Compound; Space group; Case; experiment; Method; Remark; Average volume per atom [Å³/atom]
BeTl₂GeTe₄; Fmm2; -; -; DFT (r2SCAN); -; 30.3
HfTiV₂N₄; Pmm2; +0.8% [001] uniaxial strain; -; GFN1-xTB (tight binding); -; 8.7
C₂Br₆Zn; P2₁/c; pressurized to 2 GPa; -; r²SCAN+D3(BJ); -; 25.3
CCl₃F₃Si; C2/m; pressurized to 6 GPa; CCl3F3Si (C2/m) at ambient pressure: volume = 21.24 Å³/atom (diffraction); BEEF-vdW; -; 17.0
Ag₂Co₈Ni; C2/m; -; -; PET-OMat-S (machine-learned potential); -; 12.1
PuPt₅; R3m; -; -; DFT (PBEsol); -; 17.0
Ag12CuIn3; P4/mmm; -2.4% uniaxial strain along [110]; -; DFT (PBEsol); -; 17.0
Co₂MnNi₆; C2/m; -; -; hybrid DFT (HSE06); -; 11.7
Sc₈Fe₃RuPd₄; I4/mmm; +1% [001] uniaxial strain; -; PET-OMat-S (machine-learned potential); -; 16.8
TiS₂ (titanium disulfide); R3̄m; pressurized to 4 GPa; TiS2 (C2/m) at ambient pressure: volume = 39.12 Å³/atom (diffraction); rev-vdW-DF2; -; 18.7
C₁₂H₁₂Br₂Cl₂AuN₂; P1̄; -1.2% [100] uniaxial strain; -; HSE06+D3(BJ); -; 12.4
Ca₄SiGeO₈; Cmmm; -; -; mBEEF; -; 11.3
urea phase I (CH₄N₂O); -; pressurized to 2 GPa; CH4N2O (P-421m) at ambient pressure: volume = 9.11 Å³/atom (293 K, diffraction); DFT (LDA); -; 7.5
Ti₂Au₂AlTl; P4̄m2; -; -; DFT (r2SCAN); -; 19.9
MoSe2; C2/m; +2.25% biaxial strain in the (100) plane; -; rVV10; -; 21.9
ZnTiF₆ (zinc hexafluorotitanate); P3̄1c; -; -; DFT (PBEsol); -; 12.6
MnCu₂Sn; I4/mmm; -; MnCu2Sn (Fm-3m): volume = 14.72 Å³/atom (diffraction); DFT (PBEsol); not the ground state; 14.3
Zr₃Mo₃Ge₂Si; P6̄2m; -; -; DFT (PBEsol); -; 16.8
LaPd3B; Pm-3m; -; volume = 15.13 Å³/atom (diffraction); DFT (r2SCAN); -; 16.9
NbTaTi₂O₈; C222; -; -; MACE-MPA-0 (machine-learned potential); -; 12.5
Heusler MnNi₂Sb; -; -; volume = 13.50 Å³/atom (diffraction); DFT (r2SCAN); -; 13.7
In₄NP₃; Pmm2; -; -; DFT (r2SCAN); -; 22.8
WAg12; Im-3; -; -; DFT (r2SCAN); -; 17.9
Ca₂Sr₂SiGe; P4̄m2; pressurized to 3 GPa; -; DFT (LDA); -; 29.5